Computed values

PBE0@PBE gives InGaN2 (Pmn21) (-2% biaxial strain in the (001) plane) a computed minimum direct energy gap of 2.010 eV. Measurements on In0.5Ga0.5N (alloy, wurtzite, P63mc) find a band gap of 1.75 eV (film, 295 K, optical absorption). GFN1-xTB (tight binding) gives Pb2SeTe (Imma) an energy relative to the ordered R-3m structure of 26.94 meV per atom. PET-MAD-S 1.6 (machine-learned potential) predicts that Co2NI (P-4m2) has an elastic constant C11 of 123.8 GPa, an elastic constant C12 of 112.9 GPa, an elastic constant C13 of 54.17 GPa, an elastic constant C33 of 140.5 GPa and an elastic constant C44 of -6.06 GPa. DFT (PBE) gives Ir2PdNiSi4 (Pm) a heat of formation of -0.61 eV/atom. PBE+D3 predicts that Al (Fm-3m) (at 3 GPa) has a computed Eg of 0.00 eV. Measurements on Al (Fm-3m) at ambient pressure find a band gap of 0 eV (a metal, no gap). DFT (r2SCAN) predicts that HfPtSe2Te2 (P2/m, monoclinic) (remark: doubtful: it includes the strain energy of another functional's geometry) has a heat of formation of -0.77 eV/atom. PET-OMAD-S (machine-learned potential) gives AsAlNSb (P3m1, trigonal) (using the InAlNSb cell parameters) a min. optical phonon freq. at Γ (imag. as negative) of -173.4 1/cm. DFT (PBE) predicts that intermetallic Ti3Rh5 (Pbam, orthorhombic) (shear strain of +3.38% between the [100] and [001] directions) has a density of states within about 0.4 eV of the Fermi energy of 0.543 states/eV per atom, a total energy per atom referenced to zero strain of 5.063 meV per atom and a shearing stress (τ) of 3.257 GPa.